We ran PBEsol on Mg5Al3 (Amm2, No. 38) (remark: doubtful) and found that its Debye characteristic temperature from elastic data is 416.9 K.
We ran PBE on AlBN2 (P-4m2, No. 115) and found that its Debye characteristic temperature from elastic data is 1192 K.
We ran PBEsol on CsKF2 (P4/mmm) and found that its Debye characteristic temperature from elastic data is 218.0 K.
When TiWN (P3m1, No. 156) is calculated with PBEsol, the Debye characteristic temperature from elastic data is 516.3 K.
When ordered Sc0.25Al0.75N (Cm, No. 8) is calculated with PET-OMAD-S (machine-learned potential), the Debye characteristic temperature from elastic data is 715.6 K.
When HfSiC2 (P3m1) is calculated with LDA, the Debye characteristic temperature from elastic data is 417.7 K.
When δ-tungsten mononitride is calculated with PBEsol, the Debye characteristic temperature from elastic data is 513.0 K.
We ran PBEsol on YGaN2 (P-4m2, No. 115) and found that its Debye characteristic temperature from elastic data is 341.7 K.
When Li4H3Cl (Pm-3m, No. 221) is calculated with PBE, the Debye characteristic temperature from elastic data is 708.0 K.
Measurements on unstrained PbTiO3 (P4mm) find a Debye temperature of 337 K (polycrystal, calorimetric, specific heat). We ran PBEsol on tetragonal PTO (P4mm, No. 99) (-3% biaxial strain in the (001) plane) and found that its Debye characteristic temperature from elastic data is 333.6 K.
In experiments on GeO2 (tetragonal, P42/mnm) at ambient pressure, the Debye temperature is 870 K. When tetragonal germania (at 4 GPa) is calculated with PBEsol, the Debye characteristic temperature from elastic data is 738.9 K.
As measured, unstrained GaN (P63mc) has a Debye temperature of 600 K (298 K). We ran PBEsol on GaN (gallium nitride) (-2% uniaxial strain along [0001]) and found that its Debye characteristic temperature from elastic data is 613.8 K.
When NbWMo2 (Fm-3m, No. 225) is calculated with r2SCAN, the Debye characteristic temperature from elastic data is 411.2 K.
Experimentally, Tc (A3, P63/mmc) has a Debye temperature of 411 K. We ran r2SCAN on Tc (Fm-3m) and found that its Debye characteristic temperature from elastic data is 487.3 K.
We ran PBEsol on Zn2HgSSe2 (I-4m2, No. 119) and found that its Debye characteristic temperature from elastic data is 227.6 K.
Measurements on unstrained NbC (Fm-3m) find a Debye temperature of 790 K (calorimetric, T³ term of the low-temperature heat capacity). We ran PBEsol on NbC (niobium monocarbide) (P-6m2, No. 187) (on the lattice of NbN) and found that its Debye characteristic temperature from elastic data is 609.0 K.
When BeZn2S3 (P3m1, No. 156) is calculated with PBEsol, the Debye characteristic temperature from elastic data is 420.0 K.
Experiment gives BN (w-BN (wurtzite), P63mc) at ambient pressure a Debye temperature of 1460 K. We ran PBEsol on w-boron nitride (at 10 GPa) and found that its Debye characteristic temperature from elastic data is 1938 K.
When TiHfCN (P3m1, No. 156) is calculated with PBEsol, the Debye characteristic temperature from elastic data is 591.8 K.
When HfNbC2 (P4/nmm, No. 129) (2 + 2 superlattice) is calculated with PBEsol, the Debye characteristic temperature from elastic data is 645.1 K.
We ran PBEsol on TiAl3-type NbGa3 and found that its Debye characteristic temperature from elastic data is 458.0 K.
When SrGaGeH (P3m1, No. 156) is calculated with PBEsol, the Debye characteristic temperature from elastic data is 355.2 K.
When ordered Ge0.75Si0.25 (P-4m2, No. 115) (+1.5% biaxial strain in the (001) plane) is calculated with PBEsol, the Debye characteristic temperature from elastic data is 393.2 K.
When BeCuS2 (P-4m2) is calculated with PBEsol, the Debye characteristic temperature from elastic data is 418.2 K.